{"formula": "Li2Fe12P7", "sg": "P-6", "xc": "DFT-PBE", "V/N [A^3/atom]": 12}
{"formula": "AlSb", "sg": "F-43m", "case": "-1.5% uniaxial strain along [001]", "xc": "DFT-PBEsol", "V/N [A^3/atom]": 29, "experiment": "unstrained AlSb (F-43m): volume = 28.86 Å³/atom (diffraction)"}
{"formula": "MnFe2Co", "sg": "C2/m", "case": "-3.6% uniaxial strain along [100]", "xc": "DFT-PBEsol", "calculated energy band gap [eV]": 0.0}
{"formula": "HfTaVN3", "sg": "P3m1", "case": "on the lattice of HfTaNbN3", "xc": "DFT-PBEsol", "DOS near EF (about ±0.2 eV) [states/eV per atom]": 0.604}
{"formula": "zinc-blende ZnO", "case": "-4.5% biaxial strain in the (110) plane, other dimensions held", "xc": "DFT-PBEsol", "average nearest-neighbor distance [angstrom]": 1.912, "minimum first-shell distance around O [angstrom]": 1.912, "largest O–ligand distance in the first coordination shell [angstrom]": 1.921}
{"formula": "LaFeAl2O6", "sg": "R32", "xc": "DFT-r2SCAN", "remark": "not the ground state", "magnetic moment per atom [μB per atom]": 0.5}
{"formula": "SnGe2C3", "sg": "Cc", "case": "Cc order", "xc": "PET-MAD-S 1.6 (machine-learned potential)", "energy difference ΔE with respect to the Imm2 ordered configuration [meV per atom]": -0.806}
{"formula": "Sb2GaP3", "sg": "Imm2", "xc": "DFT-r2SCAN", "calculated energy band gap [eV]": 0.0}
{"formula": "WMoSe2Te2", "sg": "P3m1", "case": "-1.5% biaxial strain in the (0001) plane", "xc": "PBE+D3(BJ)", "V/N [A^3/atom]": 21}
{"formula": "YInN2", "sg": "R-3m", "xc": "DFT-r2SCAN", "calculated minimum direct band gap [eV]": 2.481}
{"formula": "MnFeCo2Ni4", "sg": "Pmm2", "xc": "optB86b-vdW", "DOS near EF (about ±0.2 eV) [states/eV per atom]": 0.987, "spin polarization ratio near the Fermi energy [%]": -9.02, "largest single-site spin moment (m_max) [μ_B]": 2.970}
{"formula": "ThRu2Ge2", "sg": "I4/mmm", "case": "+1.6% uniaxial strain along [110]", "xc": "PET-OMat-S (machine-learned potential)", "strain energy [meV per atom]": 3.426, "σ (uniaxial, tension positive) [GPa]": 3.636}